First-principles data

With PBE+D3(BJ), we obtain for the $\mathrm{In_{W}}$ defect (site 1 of 2) in MoNbS$_{8}$W$_{2}$ (P3m1, No. 156) (1 in 6) a lattice constant a of 3.229 Å, a unit-cell edge length c of 23.95 Å, an average distance from the dopant site to its 6 nearest neighbors of 2.608 Å and an atomic volume change ΔΩ/Ω$_{0}$ of 2.195 %.
Calculations on the $\mathrm{Ge_{Si}}$ defect (next to 2 Ni, 4 Pt and 5 Si) in NiPtSi$_{2}$ (Pm, No. 6) (16.7% Ge) with DFT-r2SCAN yield a lattice constant a of 4.868 Å, a unit-cell parameter b of 3.327 Å, a unit-cell edge length c of 9.840 Å, an average distance from the dopant site to its 11 nearest neighbors of 2.726 Å and an atomic volume change ΔΩ/Ω$_{0}$ of 1.937 %.
With DFT-PBEsol, we obtain for the $\mathrm{N_{O}}$ defect (4-fold site) in ordered In$_{0.5}$Al$_{1.5}$O$_{3}$ (R3, No. 146) (16.7% N) a lattice constant a of 5.018 Å, a unit-cell edge length c of 13.40 Å, an average distance from the dopant site to its 4 nearest neighbors of 2.018 Å and an atomic volume change ΔΩ/Ω$_{0}$ of 2.272 %.
With DFT-PBEsol, we obtain for the $\mathrm{N_{O}}$ defect (5-fold site) in ordered Ba$_{0.5}$Sr$_{0.5}$TiO$_{3}$ (R3m, No. 160) (16.7% N) a lattice constant a of 5.613 Å, a unit-cell edge length c of 13.73 Å, an average distance from the dopant site to its 2 nearest neighbors of 2.014 Å and an atomic volume change ΔΩ/Ω$_{0}$ of 1.364 %.
With PBE+D3(BJ), we obtain for P substituting for Se (next to 1 Bi and 2 Sb) in BiSbSe2Te (P2/m) (25% P) a lattice constant a of 7.140 Å, a unit-cell parameter b of 4.074 Å, a unit-cell edge length c of 9.839 Å, an average distance from the dopant site to its 3 nearest neighbors of 2.706 Å and an atomic volume change ΔΩ/Ω$_{0}$ of -4.615 %.
With DFT-PBE, we obtain for the $\mathrm{Bi_{Zn}}$ defect (site 1 of 3) in BeO$_{2}$Zn (P3m1, No. 156) (1 in 12) a lattice constant a of 2.977 Å, a unit-cell edge length c of 15.32 Å, an average distance from the dopant site to its 4 nearest neighbors of 2.241 Å and an atomic volume change ΔΩ/Ω$_{0}$ of 1.893 %.
Calculations on the $\mathrm{Ga_{Fe}}$ defect in L21 AlCo$_{2}$Fe (1 in 8) with DFT-PBEsol yield a lattice constant a of 5.630 Å, an average distance from the dopant site to its 8 nearest neighbors of 2.462 Å and an atomic volume change ΔΩ/Ω$_{0}$ of 0.249 %.
Calculations on Al$_{6}$As$_{5}$Sb (P31m, No. 157) with DFT-PBEsol yield a lattice constant a of 7.037 Å and a unit-cell edge length c of 6.681 Å.
Calculations on the $\mathrm{Ga_{Ge}}$ defect in ordered TiSi$_{0.5}$Ge$_{0.5}$ (P2/m, No. 10) (under +1.5% of biaxial strain in the (001) plane (on the ordered crystal's own axes), 1 in 6) with DFT-PBEsol yield a lattice constant a of 2.866 Å, a unit-cell parameter b of 3.828 Å, a unit-cell edge length c of 5.556 Å, an average distance from the dopant site to its 12 nearest neighbors of 2.787 Å and an atomic volume change ΔΩ/Ω$_{0}$ of -0.236 %.
With DFT-r2SCAN, we obtain for the $\mathrm{N_{O}}$ defect (4-fold site) in CaO$_{3}$Rh (Cmcm, No. 63) (8.33% N) a lattice constant a of 3.118 Å, a unit-cell parameter b of 9.825 Å, a unit-cell edge length c of 7.274 Å, an average distance from the dopant site to its 2 nearest neighbors of 1.798 Å and an atomic volume change ΔΩ/Ω$_{0}$ of -0.056 %.
Calculations on Sb substituting for Sn in Ba2TaSnO6 (P4/mmm) (1 in 4) with DFT-PBE yield a lattice constant a of 4.214 Å, a unit-cell edge length c of 8.613 Å, an average distance from the dopant site to its 6 nearest neighbors of 2.218 Å and an atomic volume change ΔΩ/Ω$_{0}$ of 1.077 %.
Calculations on Bi$_{2}$NiPdY$_{2}$ (R3m, No. 160) with DFT-PBEsol yield a lattice constant a of 4.603 Å and a unit-cell edge length c of 22.55 Å.
With DFT-r2SCAN, we obtain for the $\mathrm{Li_{Zn}}$ defect in GeN$_{2}$Zn (R$\bar{3}$m, No. 166) (1 in 7) a lattice constant a of 2.955 Å, a unit-cell edge length c of 15.00 Å, an average distance from the dopant site to its 6 nearest neighbors of 2.243 Å and an atomic volume change ΔΩ/Ω$_{0}$ of -0.743 %.
With DFT-r2SCAN, we obtain for the $\mathrm{C_{N}}$ defect (site 7 of 8) in ordered Sn$_{0.5}$Ge$_{1.5}$SiN$_{4}$ (Pm, No. 6) (1 in 16) a lattice constant a of 7.992 Å, a unit-cell parameter b of 3.085 Å, a unit-cell edge length c of 8.111 Å, an average distance from the dopant site to its 3 nearest neighbors of 1.891 Å and an atomic volume change ΔΩ/Ω$_{0}$ of 1.296 %.
With DFT-PBEsol, we obtain for a sheet of LaYTe6 a lattice constant a of 4.320 Å and a vertical distance between the top and bottom atoms of 9.224 Å.
Experiment gives PbSr (Cmcm) a = 5.018, b = 12.23, c = 4.648 Å (diffraction, on the paper's own axes). Calculations on PbSr (Cmcm, No. 63) with DFT-PBEsol yield a lattice constant a of 5.038 Å, a unit-cell parameter b of 12.19 Å, a unit-cell edge length c of 4.612 Å, a mass density of 6.913 g/cm^3, an average nearest-neighbor distance of 3.262 Å and a shortest interatomic distance d$_{min}$ of 3.092 Å.